Calculated properties

r²SCAN predicts that lanthanum copper molybdenum oxide (La4Cu3MoO12) [R3m, no. 160] (remark: the magnetic order is undecided) has a largest site-resolved magnetic moment of 0.55 Bohr magnetons, a magnetization of 0.04 T and an energy of the lowest non-ferromagnetic order relative to the ferromagnetic state of -47 meV per magnetic atom.
r²SCAN predicts that double perovskite Ca2AlNbO6 has a calculated density of 4.44 g cm⁻³, an energy above the convex hull of competing phases of -26 meV atom⁻¹ and an atomization energy per atom of 6.41 eV atom⁻¹.
r2SCAN+rVV10 predicts that Eu2OIF [Cmme] has a largest site-resolved magnetic moment of 6.61 Bohr magnetons, a magnetization of 1.45 T, an absolute spin polarisation at the Fermi level of 100 % and an energy of the lowest non-ferromagnetic order relative to the ferromagnetic state of 6 meV per magnetic atom.
HSE06 gives LiMoO2 [P-1] a V/N of 9.1 Å3/atom.
HSE06 gives cubic NO2 [Im-3, no. 204] a computed smallest valence-to-conduction band separation at the same k-point of 4.45 eV.
a learned potential, on a structure that the potential relaxed and DFT didn't predicts that MgRu2Sn [Fm-3m] has an equilibrium volume V0 from ML force field relaxation only (no DFT relaxation) of 15.36 Å3/atom, an E_f (MLIP energy and geometry, not DFT-relaxed) of -0.158 eV atom⁻¹ and a MLIP energy above competing phases (MLIP-relaxed structure, no DFT relaxation) of 9 meV atom⁻¹.
HSE06 predicts that KLaNbMoO6 [C2/m] has a net magnetization of 0.00 Bohr magnetons per atom.
PBE predicts that LiH6AsO6 [R3, no. 146] (compare: mixture) has a volume per atom (PBE) of 7.83 Å3/atom and a GGA-PBE formation energy E_form of -1.172 eV atom⁻¹.
r²SCAN gives T′-phase Pr2CuO4 a V/N of 14.0 Å3/atom. Experimentally, it has a volume of 13.69 Å³/atom (diffraction).
r²SCAN predicts that SnBi2 [R-3m] has a calculated density of 7.66 g cm⁻³, an energy above the convex hull of competing phases of 57 meV atom⁻¹, an atomization energy per atom of 2.55 eV atom⁻¹ and a DOS at the Fermi level of 0.10 per eV per atom.
r²SCAN gives strontium magnesium iron hydride (SrMg2FeH8) [P-3m1, no. 164] a V/N of 9.4 Å3/atom.
r2SCAN+U+rVV10 predicts that Al(OH)3 [C2/m, no. 12] (spin polarization neglected) has a V/N of 7.2 Å3/atom. In the lab, Al(OH)3 (P21/c) shows a volume of 7.54 Å³/atom (diffraction).